{"formula": "TaTeSe", "case": "2D form, +2.4% in-plane uniaxial strain perpendicular to the shortest lattice vector, other dimensions fixed", "xc": "r2SCAN meta-GGA", "mean distance to the nearest neighbour [Å]": 2.671, "height between the outermost atoms [Å]": 3.781, "shortest distance from Ta to its first shell of neighbours [Å]": 2.600, "longest distance from Ta to its first shell of neighbours [Å]": 2.834}
{"formula": "Co₂Ni₂CuPd", "sg": "#156", "case": "uniaxial [0001] strain of +2%", "xc": "MACE-MPA-0 (machine-learned potential)", "energy relative to the unstrained cell [meV/atom]": 4.241, "uniaxial stress, positive in tension [GPa]": 5.573}
{"formula": "PdCoSi₄", "sg": "#123", "xc": "DFT (PBEsol)", "density of states within about 0.2 eV of the Fermi level [states/eV per atom]": 0.214}
{"formula": "rock-salt LaS", "sg": "#225", "xc": "PBE+D3(BJ)", "elastic constant C44 [GPa]": 22.37, "Poisson's ratio (Hill average)": 0.290, "longitudinal speed of sound in a polycrystal [km/s]": 5.006, "transverse speed of sound in a polycrystal [km/s]": 2.722, "elastic Debye temperature [K]": 311.0, "experimental value": "Debye temperature 276 K (calorimetric, low-temperature specific heat)"}
{"formula": "Al₃NP₂", "sg": "#156", "xc": "DFT (PBE)", "shear modulus (Hill average) [GPa]": 47.61, "Young's modulus (Hill average) [GPa]": 122.8, "elastic constant C11 [GPa]": 155.2, "elastic constant C12 [GPa]": 66.33, "elastic constant C13 [GPa]": 54.13, "elastic constant C33 [GPa]": 224.9}
{"formula": "cubic GeSe", "xc": "DFT (PBEsol)", "density [g/cm³]": 5.881, "mean distance to the nearest neighbour [Å]": 2.776, "lattice constant a [Å]": 5.553, "mean distance from the Se site to its 6 nearest neighbours [Å]": 2.776, "experimental value": "a = 5.73 Å (high-temperature cubic B1); GeSe (Pnma): density 5.6 g/cm³"}
{"formula": "CdAl₂O₄", "sg": "#227", "case": "constrained to the CdGa₂O₄ lattice", "xc": "DFT (PBEsol)", "theoretical band gap [eV]": 2.29}
{"formula": "MgMnS2", "sg": "P-4m2", "xc": "SevenNet-0+D3(BJ) (machine-learned potential)", "energy of formation [eV/atom]": -1.08}